Simulation summary

V₂SnO₆ (P-31m), FM spin arrangement by TM -> density of states within about 0.4 eV of the Fermi level 0.437 states/eV per atom, spin polarisation near the Fermi level 92.77 %, largest spin moment on one atom 0.951 μB
Zr₂CdN (Cmcm) by N12 -> density of states within about 0.2 eV of the Fermi level 0.538 states/eV per atom
NiAg₂Mn₂O₆ (R3) by GGA-PBEsol -> mean electron effective mass 1.25 m_e
SnSiGeO₆ (P1), +2.4% equibiaxial strain in (010), other strain components zero by WC -> mean electron effective mass 0.51 m_e
ScRh₂Ga (Cmcm) by HSE12s -> theoretical band gap 0.00 eV
C10H4N4S4 (P21/c), at 4 GPa by r²SCAN+D3(BJ) -> mean electron effective mass 2.29 m_e
Rb3TlNa2Li2Te4 (Fmm2) by GGA-PBEsol -> formation energy -0.89 eV/atom
MoIrNi (P2₁/m) by r2SCAN meta-GGA -> elastic Debye temperature 407.9 K
Ti₅MoSi₂ (P-4m2) by PET-OMat-S (machine-learned potential) (remark: without LO-TO splitting) -> highest zone-center phonon frequency 324 cm-1
CuFeS₂ (P-4m2) by GGA-PBEsol (remark: doubtful) -> density of states within about 0.2 eV of the Fermi level 0.895 states/eV per atom, mean Fermi velocity 3.204 10⁵ m/s
Fe₃GaCd₂ (P4/mmm) by MACE-MPA-0 (machine-learned potential) -> lowest optical phonon at the zone centre (negative if imaginary) 70.28 cm⁻¹
LiZn₄As₃ (R-3m) by GGA-PBEsol -> density 5.528 g/cm³, mean distance to the nearest neighbour 2.514 Å, lattice constant a 4.094 Å, lattice constant c 30.62 Å, mean distance from the Li site to its 6 nearest neighbours 2.843 Å
LiVPO₅ (Aem2) by r2SCAN meta-GGA -> formation energy -2.59 eV/atom
AgCdHgBSe₄ (I-4), uniaxial [100] strain of +2% by PET-OMAD-S (machine-learned potential) -> energy relative to the unstrained cell 1.104 meV/atom, uniaxial stress, positive in tension 0.767 GPa
Ga₂In₄AsSb₅ (Pmm2) by r2SCAN meta-GGA -> elastic Debye temperature 225.1 K
CsCl-type TiRu by rSCAN -> volume 14.4 Å³/atom; vs experiment: volume = 14.47 Å³/atom (diffraction)